Simulation summary

LuNi4In (space group F-43m, no. 216) by r2SCAN meta-GGA → average volume per atom 14 Å^3/atom
BaLaNi2Sb2 (space group P-3m1) by GGA-PBEsol → DOS within ~0.2 eV of EF 0.716 states/eV per atom
lutetium pyrosilicate (space group C2/m, no. 12), (100)-plane biaxial strain: -1.5% by HSE06 hybrid DFT → calculated band gap 6.5 eV; vs expt.: unstrained Lu2Si2O7 (C2/m): optical gap 7.15 eV (10 K, exciton peak in synchrotron VUV luminescence excitation)
Ca2Au3Si (space group R-3m, no. 166) by r2SCAN meta-GGA → ab-plane electron-phonon resistivity at 300 K 21.34 μΩ-cm, c-axis electron-phonon resistivity at 300 K 16.03 μΩ-cm, electron-phonon interaction constant lambda 0.493, electron mean free path (EMFP) at 300 K 7.628 nm